{"formula": "HfWCN", "sg": "P3m1, trigonal", "xc": "r²SCAN", "calculated VBM–CBM gap [eV]": 0.0}
{"formula": "antifluorite Na2Se", "sg": "Fm-3m", "case": "+1% biaxial strain in the (111) plane, other dimensions held", "xc": "PBEsol", "mean nearest-neighbour distance [Å]": 2.938, "shortest Na nearest-neighbour distance [Å]": 2.938, "first-shell Na bond distance (max.) [Å]": 2.956}
{"formula": "zinc-blende Si0.5Ge0.5", "case": "+1% biaxial strain in the (001) plane", "experiment": "Si0.5Ge0.5 (alloy, amorphous): optical gap = 1.43 eV (film, hydrogenated a-Si,Ge:H, about 50 at.% Ge, magnetron sputtered, Tauc plot)", "xc": "GLLB-SC", "calculated VBM–CBM gap [eV]": 0.7}
{"formula": "antifluorite Li2S", "sg": "Fm-3m", "case": "+2.4% biaxial strain in the (111) plane", "experiment": "unstrained Li2S (Fm-3m): volume = 15.62 Å³/atom (diffraction)", "xc": "SevenNet-0 (machine-learned potential)", "volume [A^3/atom]": 16}